- Pb2Hg2S3Se (P3m1), at 4.5 GPa: DFT (PBE) me* 0.16 m_e
- In6GaAlN8 (Pm, No. 6): GFN1-xTB (tight binding) VRH shear modulus G 31.12 GPa, E_VRH 82.76 GPa
- WMoS2Se2 (R3m): PBE+D3(BJ) enthalpy of formation -0.8 eV/atom
- Li2HOI (Pnma, No. 62): PBEsol+D3(BJ) (remark: doubtful) hole effective mass (harmonic mean over directions) 2.245 m_e
- ordered SnS0.5Se1.5 (C2/m, No. 12), (100) in-plane biaxial strain of +2%: SevenNet-0+D3(BJ) (machine-learned potential) energy relative to the unstrained structure 5.728 meV per atom, average of the two in-plane principal stresses (tension taken as positive) 1.845 GPa
- SnGeSi2O8 (Pmmm), +0.8% uniaxial strain along [010]: rigid-ion Morse (force field) V/N 10 Å³ per atom
- hexagonal rhenium diboride (P6_3/mmc, No. 194), -2% [1-100] uniaxial strain: DFT (PBEsol) unit-cell edge length a 2.856 Å, c lattice constant 7.478 Å, D_calc 12.91 g/cm^3, mean distance to the closest neighbouring atom 1.943 Å, shortest Re–X distance (X in the first shell) 2.228 Å, first-shell Re bond distance (max.) 2.248 Å [experimental value: unstrained ReB2 (hexagonal, P63/mmc): a = 2.9, c = 7.478 Å (powder), density 12.68 g/cm³ (theoretical density)]
- MnIrAl2 (P4/mmm, No. 123): rVV10 magnetization M 0.4 μB per atom
- lithium fluoride (LiF), -0.5% [001] uniaxial strain: DFT (PBE) (remark: without LO-TO splitting) highest-frequency Γ mode without LO–TO splitting 294 cm-1 [experimental value: unstrained LiF (Fm-3m): highest zone-centre phonon 305.2 cm⁻¹]
- MnFe2Ni (C2/m, No. 12), (001) in-plane biaxial strain of +2%: DFT (PBEsol) (remark: doubtful) unit-cell edge length a 8.326 Å, lattice parameter b 2.478 Å, c lattice constant 4.201 Å, D_calc 8.798 g/cm^3, mean distance to the closest neighbouring atom 2.432 Å, shortest Ni–X distance (X in the first shell) 2.439 Å
- TiTa2NbCo8 (R3m), +0.8% uniaxial strain along [0001]: r2SCAN+rVV10 density of states within about 0.4 eV of the Fermi energy 1.082 states/eV per atom, spin polarization near the Fermi level 1.91 %, maximum atom-resolved spin moment 1.436 Bohr magnetons
- Cd4ZnSe2Te3 (Imm2, No. 44): PET-OMAD-S (machine-learned potential) bulk modulus K 45 GPa